Calculated properties

Task: estimate the PET-OMat-S (machine-learned potential) result for cubic Gd3AlGe (Pm-3m).
Answer: VRH shear modulus G 54.56 GPa, Young's modulus E in the Hill approximation 123.4 GPa, elastic tensor component C11 171.6 GPa, elastic tensor component C12 -2.35 GPa, elastic tensor component C44 39.56 GPa and ν (Hill average) 0.131

Task: estimate the DFT (PBEsol) result for tetragonal Fe4RhCo3 (P4/mmm) (-2.4% biaxial strain in the (001) plane).
Answer: a 3.917 Å, unit-cell parameter c 5.930 Å, ρ 9.181 g/cm3, ⟨dNN⟩ 2.437 Å, shortest bond length from Co to its first coordination sphere 2.417 Å and maximum first-shell bond length around cobalt 2.497 Å

Task: estimate the DFT (PBE) result for rhombohedral Mn2NiAuPb2 (R3m).
Answer: total magnetic moment per atom 1.3 μB/atom

Experimentally, In2O3 (bixbyite, Ia-3) has a band gap of 2.9 eV.
Q: What does DFT (PBEsol) give for Rh2O3(II)-type indium oxide?
A: The theoretical VBM–CBM gap is 0.9 eV.

Q: What does DFT (PBEsol) give for tetragonal Cd2HgSeTe2 (I-4m2)?
A: The elastic tensor component C44 is 20.72 GPa, the ν (Hill average) is 0.355, the isotropic aggregate VP is 3.135 km/s, the transverse wave speed cT in a polycrystalline solid is 1.484 km/s and the Debye temperature ΘD from the average sound velocity is 156.2 K.

Task: estimate the DFT (PBEsol) result for rhombohedral Co3PdSi4 (R3) (+1% biaxial strain in the (10-10) plane).
Answer: unit-cell parameter c 7.953 Å, ρ 7.145 g/cm3, ⟨dNN⟩ 2.333 Å, shortest bond length from Si to its first coordination sphere 2.310 Å, maximum first-shell bond length around silicon 2.943 Å and strain along the (10-10) plane normal -0.872 %

Task: estimate the DFT (PBEsol) result for rhombohedral CdMnO2 (R-3m) (+2.4% biaxial strain in the (0001) plane).
Answer: largest atomic spin magnetic moment 4.352 Bohr magnetons

Task: estimate the DFT (PBE) result for ScH2F (P4/mmm) (on the lattice of InH2F).
Answer: elastic tensor component C33 133.9 GPa, elastic tensor component C44 16.34 GPa, ν (Hill average) 0.299, isotropic aggregate VP 6.557 km/s, transverse wave speed cT in a polycrystalline solid 3.513 km/s and Debye temperature ΘD from the average sound velocity 466.9 K

Task: estimate the SevenNet-0 (machine-learned potential) result for tetragonal HfAgGa2 (P4/mmm) (+3% biaxial strain in the (001) plane).
Answer: cell volume per atom 18 Å^3/atom

Task: estimate the DFT-LDA result for hexagonal Mo3InSe3 (P63/m) (-3% uniaxial strain along [11-20]).
Answer: E(ε) − E(0) 2.531 meV/atom and uniaxial tensile stress (negative in compression) -1.349 GPa

Task: estimate the SevenNet-0+D3(BJ) (machine-learned potential) result for rhombohedral In5PAs4 (R3m).
Answer: VRH shear modulus G 20.55 GPa, Young's modulus E in the Hill approximation 54.67 GPa, ν (Hill average) 0.330, Vickers hardness (empirical model) 3.103 GPa, isotropic aggregate VP 3.869 km/s and transverse wave speed cT in a polycrystalline solid 1.949 km/s

In the lab, Ta2O5 (Amm2) at ambient pressure shows a band gap of 4.0 eV (powder, diffuse reflectance).
Q: What does HSE06@PBE give for tetragonal Ta2O5 (tantalum pentoxide) (I4/mmm) (at 20 GPa)?
A: The theoretical lowest direct bandgap is 3.451 eV.

Task: estimate the PBE+D3(BJ) result for monoclinic Hf3ZrSe8 (P2/m) (+1.5% biaxial strain in the (100) plane).
Answer: maximum first-shell bond length around selenium 2.696 Å and strain along the (100) plane normal -0.606 %

Task: estimate the HSE03 result for a free-standing 2D crystal of BiTeI (bismuth telluroiodide) (+2% biaxial strain in its plane) (remark: doubtful).
Answer: electron affinity (EA) 4.5 eV

Q: What does DFT (PBEsol) give for monoclinic Zn2BiNbN4 (Pm)?
A: The lowest ω_opt(Γ) (< 0 if imaginary) is 72.06 cm-1.

Q: What does DFT (r2SCAN) give for tetragonal Ba2ZrTiO6 (P4/mmm) (started as Pmm2)?
A: The energy relative to the P4/mmm phase is 0.00 meV/atom.

Q: What does DFT-LDA give for orthorhombic Nb3MoRu5Co3 (Pmm2)?
A: The theoretical VBM–CBM gap is 0.0 eV.

Q: What does PET-MAD-S 1.6+D3(BJ) (machine-learned potential) give for trigonal TiSnSe4 (P3m1) (+2.25% uniaxial strain along [0001], other dimensions held)?
A: The lowest ω_opt(Γ) (< 0 if imaginary) is 20.15 cm-1.

Task: estimate the Stillinger-Weber (force field) result for orthorhombic Cd3Hg3Zn2Se8 (Cmm2) (+0.8% biaxial strain in the (001) plane) (remark: without LO-TO splitting).
Answer: ω_max(Γ) 294 cm-1

Q: What does PBE+D3(BJ) give for cubic Cu4NH (P-43m)?
A: The lowest ω_opt(Γ) (< 0 if imaginary) is 64.93 cm-1.

Q: What does DFT (PBEsol) give for monoclinic PtPdNi2Ge4 (Pm) (+2% biaxial strain in the (001) plane, other dimensions held)?
A: The density of electronic states g(E) within roughly 0.2 eV on either side of the Fermi level is 0.293 states/eV per atom, the E(ε) − E(0) is 11.72 meV/atom and the half-trace of the in-plane stress tensor (compression negative) is 6.306 GPa.

Task: estimate the DFT (PBEsol) result for orthorhombic TiNbGe4 (F222) (at 20 GPa).
Answer: cell volume per atom 14 Å^3/atom

Task: estimate the PET-MAD-S 1.6 (machine-learned potential) result for Ti2GeSi (C222).
Answer: heat of formation -0.2 eV per atom

Q: What does MACE-MPA-0 (machine-learned potential) give for rhombohedral YAlO3 (yttrium orthoaluminate) (R32)?
A: The lowest ω_opt(Γ) (< 0 if imaginary) is 115.9 cm-1.

Q: What does optB88-vdW give for hexagonal ZrN (zirconium nitride) (P63/mmc) (+1.5% biaxial strain in the (0001) plane) (remark: doubtful)?
A: The average band velocity magnitude at EF is 4.537 10⁵ m/s.

Task: estimate the DFT (PBE) result for sulvanite-type copper tantalum sulfide (P-43m).
Answer: lowest ω_opt(Γ) (< 0 if imaginary) 77.40 cm-1

Experiment gives unstrained SiC (6H, P63mc) a hole mass of 1 m_e (single overall value).
Q: What does WC give for 6H-silicon carbide (P63mc) (+1% uniaxial strain along [11-20], other dimensions held)?
A: The hole conductivity effective mass (directional harmonic mean) is 0.629 m0.

Q: What does r2SCAN+rVV10 give for triclinic NaH2As3O9 (P-1)?
A: The theoretical VBM–CBM gap is 3.4 eV.

Q: What does PET-OMat-S (machine-learned potential) give for CrNbCN (R3m)?
A: The bulk modulus B is 256 GPa.

Task: estimate the DFT (PBEsol) result for trigonal Sn2CGe (P3m1).
Answer: transverse wave speed cT in a polycrystalline solid 2.272 km/s and Debye temperature ΘD from the average sound velocity 271.2 K

Task: estimate the DFT-LDA result for a free-standing 2D crystal of SnSb2Se2Te2 (remark: doubtful).
Answer: electron affinity (EA) 4.7 eV

Task: estimate the DFT (PBE) result for cubic Sc4Al3Ru (Im-3m).
Answer: density of electronic states g(E) within roughly 0.2 eV on either side of the Fermi level 0.601 states/eV per atom, VRH shear modulus G 56.30 GPa, Young's modulus E in the Hill approximation 140.6 GPa, elastic tensor component C11 128.6 GPa, elastic tensor component C12 75.69 GPa and elastic tensor component C44 92.83 GPa